Calculated properties

* HfGeO4 in P21212, (001) surface, 11.0 Å film: HSE06 VBM depth below vacuum 5.19 eV
* InGa2As2Sb(010) surface in Cm, No. 8, 10.5 Å film: WC VBM depth below vacuum 4.74 eV
* Ag2AlF5(100) surface in Immm, No. 71, 9.2 Å film: HSE06 VBM depth below vacuum 7.50 eV
* MnFe2F8(101) surface in I-42m, No. 121, 4.3 Å film: HISS (remark: not the ground state; doubtful: this k-mesh is coarse for a metal) VBM depth below vacuum 9.72 eV
* SrSnO3 in Cmcm, (110) surface, 6.1 Å film: HSE06 VBM depth below vacuum 6.43 eV; vs lab value: SrSnO3 (Pnma): ionisation energy = 7.923 eV (film, 11 nm, in situ UPS)
* Cs2RbFeF6(110) surface in Fm-3m, No. 225, 6.5 Å film: PBEsol VBM depth below vacuum 4.94 eV
* monoclinic AlNbO4(110) surface, 7.2 Å film: LDA VBM depth below vacuum 7.45 eV
* CaSnS2(100) surface in P4/nmm, No. 129, 8.1 Å film: r2SCAN VBM depth below vacuum 4.82 eV
* rock-salt SnTe(11-20) surface, 4.4 Å film: vdW-DF2 VBM depth below vacuum 4.67 eV
* CdHgZnS3(100) surface in P21, No. 4, 6.0 Å film: PBEsol VBM depth below vacuum 5.84 eV
* ZrTeS4 in P2/m, sheet, 2 layers: r2SCAN+D3(BJ) VBM depth below vacuum 6.16 eV
* PbSnS2 in P21/c, No. 14, 2D form, 2 layers: LDA VBM depth below vacuum 4.72 eV